Crystal, Symmetry, System, Functional, Remark, Result, experimental value
BaTeF6, "C2/m, monoclinic", -, DFT (r2SCAN), doubtful, electron effective mass m* 1.34 m_e, -
Zr3V2NbN6, "P3m1, trigonal", -, DFT (PBEsol), -, DOS within ~0.4 eV of EF 0.577 states/eV per atom; isotropic shear modulus μ (Hill approximation) 151.7 GPa; isotropic Young's modulus in the Voigt–Reuss–Hill (VRH) scheme 387.9 GPa; elastic constant C11 468.1 GPa; elastic constant C12 179.4 GPa; elastic constant C13 220.2 GPa, -
defect chalcopyrite ZnGa2Te4, -, -, DFT (PBEsol), -, "computed direct gap Eg,dir 1.123 eV", "band gap = 1.35 eV (defect chalcopyrite, 298 K, structure assignment uncertain)"
A15 Ta3Au, "Pm-3n, cubic", -, r²SCAN+SOC, -, computed electronic band gap 0.0 eV, "band gap = 0 eV (A15, a metal, no gap)"
CaB2C2, "I4/mcm, tetragonal", -, DFT (r2SCAN), -, frequency of the lowest Γ-point optical mode (negative values denote imaginary frequencies) 210.4 cm^-1; isotropic average of the lattice thermal conductivity tensor at 300 K 35.66 W/(m K); lattice thermal conductivity perpendicular to the c axis at 300 K 45.76 W/(m K); c-axis lattice thermal conductivity at 300 K 15.47 W/(m K); direction-averaged lattice contribution to the thermal conductivity at 300 K with every element isotopically pure 39.54 W/(m K), -
ordered Cd0.5Hg0.5Se, "Pmn21, orthorhombic", -, DFT (r2SCAN), -, lattice parameter a 4.360 Å; lattice parameter b 8.705 Å; c lattice constant 6.153 Å; mass density 6.697 g/cm³; mean nearest-neighbor separation 2.661 Å, -
HfZr2SSe5, "P3m1, trigonal", -, DFT (LDA), doubtful: it includes the strain energy of another functional's geometry, ΔEf -1.4 eV atom⁻¹, -
Ga2AlBSb4, "P3m1, trigonal", +2% (0001) biaxial strain, OFR2, -, DOS within ~0.2 eV of EF 0.049 states/eV per atom; ΔE vs. the undeformed cell 7.294 meV/atom; mean biaxial stress (tension positive) 2.425 GPa, -
NaLiZnS2, P3m1, -, hybrid DFT (HSE06), -, computed electronic band gap 3.0 eV, "NaLiZnS2 (alloy, P-3m1): band gap = 3.41 eV (UV-Vis transmission)"
ordered Hg0.25Mg0.75S0.75Te0.25, "R3m, rhombohedral", -, HISS, -, "computed direct gap Eg,dir 1.242 eV", -
Li8PoTe3, "Pm-3m, cubic", -, DFT (r2SCAN), -, mean electronic dielectric constant ε∞ 4.728; long-wavelength refractive index n∞ averaged over polarisation directions 2.174; optical birefringence (extraordinary minus ordinary) 0.000, -
BaRh2GeAs, "I4mm, tetragonal", -, rev-vdW-DF2, without LO-TO splitting, ω_max(Γ) 248 cm^-1, -
MoIr2Cu, "I4/mmm, tetragonal", -, MACE-MPA-0 (machine-learned potential), -, ΔEf -0.1 eV atom⁻¹, -
zincblende HgSe, "F-43m, cubic", +1% (110) biaxial strain, DFT (PBEsol), -, frequency of the lowest Γ-point optical mode (negative values denote imaginary frequencies) 120.2 cm^-1, -
K2CdSnS4, C2, -, hybrid DFT (HSE06), -, computed electronic band gap 3.0 eV, K2CdSnS4 (monoclinic): band gap = 2.2 eV
Au2Cd3, "R-3m, rhombohedral", -, DFT (r2SCAN), -, frequency of the lowest Γ-point optical mode (negative values denote imaginary frequencies) 26.99 cm^-1, -